Calculations on Cr2Mo6Sc3Zr in R3m with r²SCAN yield a volume of 17.3 Å³/atom.
With PBEsol, we obtain for CaYSbS in R3m a volume of 25.6 Å³/atom.
Calculations on cubic TiS2 in Fd-3m with r²SCAN yield a volume of 19.7 Å³/atom. In experiments on TiS2 (C2/m), the volume is 39.12 Å³/atom (diffraction).
With PBEsol, we obtain for TiSiC2 in R3m (-0.5% uniaxial strain along [0001]) a volume of 11.5 Å³/atom.
With HSE06, we obtain for InSc2YN4 in Cmmm (-0.5% biaxial strain in the (001) plane) a volume of 12.4 Å³/atom.
Calculations on InAu3 in Pm-3m with optB86b-vdW yield a volume of 18.5 Å³/atom. Experiment gives InAu3 (Pmmn) a volume of 17.98 Å³/atom (diffraction).
Calculations on ordered In0.25Al0.25Ga0.5Te0.25Se0.75 in Cm (+1.6% biaxial strain in the (100) plane) with PET-MAD-S 1.6+D3(BJ) (machine-learned potential) yield a volume of 27.9 Å³/atom.
Calculations on ordered Al0.25Ga0.75N in Amm2 with MACE-MPA-0 (machine-learned potential) yield a volume of 11.9 Å³/atom.
Calculations on BaCaCu4Si4 in Cmmm with PBEsol yield a volume of 17.0 Å³/atom.
With HSE06+D3(BJ), we obtain for β-V2O5 (+1.2% uniaxial strain along [100]) a volume of 11.2 Å³/atom. In experiments on unstrained V2O5 (Pmmn), the volume is 12.65 Å³/atom (diffraction).
Calculations on Mg2GeSe4 in Fd-3m (at 3 GPa) with r2SCAN+D3(BJ)-ATM yield a volume of 21.8 Å³/atom.
Calculations on IrCdRbBrCl5 in P1 with TM yield a volume of 29.8 Å³/atom.
With HSE06, we obtain for CsCl-type RuV (+2% biaxial strain in the (110) plane) a volume of 13.3 Å³/atom. In the lab, unstrained RuV (Pm-3m) shows a volume of 13.50 Å³/atom (diffraction).
Calculations on SrRuTeO6 in P312 (-0.8% uniaxial strain along [0001]) with r²SCAN yield a volume of 14.1 Å³/atom.
With PBEsol, we obtain for wurtzite InP in P63mc (-2.4% uniaxial strain along [11-20]) a volume of 25.1 Å³/atom. In experiments on unstrained InP (F-43m), the volume is 25.41 Å³/atom (diffraction).
Calculations on ordered VMo0.5W0.5 in Pmmm with r²SCAN yield a volume of 14.5 Å³/atom.